CeP₂Ru₂ (space group #139) by HSE06 => theoretical band-gap energy 0.0 eV
Ca3Al3Si2NbO14 (space group P321), In substituting for Al, 1 in 6 by HSE06 => theoretical largest energy gap near the Fermi level 5.423 eV, theoretical energy gap between occupied and unoccupied states 5.423 eV
CoPdTiZr (space group #99) by EAM (force field) (remark: doubtful: it relaxed to a cell whose proportions differ from the given one's by over 8%) => lowest Γ-point phonon frequency excluding acoustic modes (imaginary reported as negative) 128.2 1/cm
Ga₂La₂Sn (space group #127), Ga-site Al, on 1 of 12 sublattice sites by HSE06 => density of states within about 0.4 eV of the Fermi energy 0.419 states/eV per atom
Ni4ZnO5 (space group Immm), (001) surface, 14.6 Å film by r2SCAN (remark: not the ground state) => ⟨d_NN⟩ 2.051 Å, distance between the top and bottom atomic planes of the slab 13.22 Å, shortest nearest-neighbor distance 1.990 Å
Ca₄GeMg₄Si₃ (space group #107) by r2SCAN => formation enthalpy -0.5 eV/atom
Zr3Ti2O5 (space group C2/m) by MACE-MPA-0 (machine-learned potential) => polycrystalline shear wave velocity 3.139 km s⁻¹, Debye temperature derived from elastic moduli 447.9 K
Sb₄Te₃ (space group #166) by r2SCAN+rVV10 => unit cell dimension a 4.301 Å, cell parameter along the c axis 84.56 Å; vs expt.: a = 4.275, c = 83.564 Å (293 K, diffraction)
GeSi₅Sn₄ (space group #119), neutral Si antisite on the Sn site (site 1 of 2), 30 atoms/cell by r2SCAN => average displacement of first-nearest-neighbor atoms away from the defect site -0.179 Å, largest host-atom relaxation distance 0.191 Å
Ge4Si11C (space group Pm), neutral Si vacancy (site 3 of 11), 32-atom cell, from the pure elements by optB86b-vdW (remark: doubtful: it includes the strain energy of another functional's geometry) => E_f 2.8 eV
TiRhZn (space group Cmcm) by r2SCAN => formation enthalpy -0.6 eV/atom
alpha-quartz GeO₂, Ge-site P, on 1 of 9 sublattice sites by HSE06 => theoretical largest energy gap near the Fermi level 5.043 eV, theoretical energy gap between occupied and unoccupied states 0.000 eV; vs expt.: undoped GeO2 (hexagonal, quartz type, P3121): band gap 6.6 eV
MoNb₈V₂ (space group #12), (100)-oriented surface, 22.6 Å thick film by HSEsol (remark: doubtful: it includes the strain energy of another functional's geometry) => γ_surf 2.9 J/m²
AgCd₂GaS₄ (space group #121) by PBEsol => direction-averaged hole mass m_h (harmonic mean) 0.377 m0, VRH shear modulus G 19.59 GPa, E_VRH 53.49 GPa, single-crystal elastic constant C11 82.69 GPa, single-crystal elastic constant C12 59.15 GPa
HfSi4Ge2C7 (space group Cm) by PBEsol => alloy formation enthalpy from the Imm2 parent compounds HfSi₆C₇ and HfGe₆C₇ 7.443 meV per atom
Zr2Rh2Ag (space group P4/mbm), Nb substituting for Zr, 1 in 12 by PBEsol => density of states within about 0.4 eV of the Fermi energy 0.708 states/eV per atom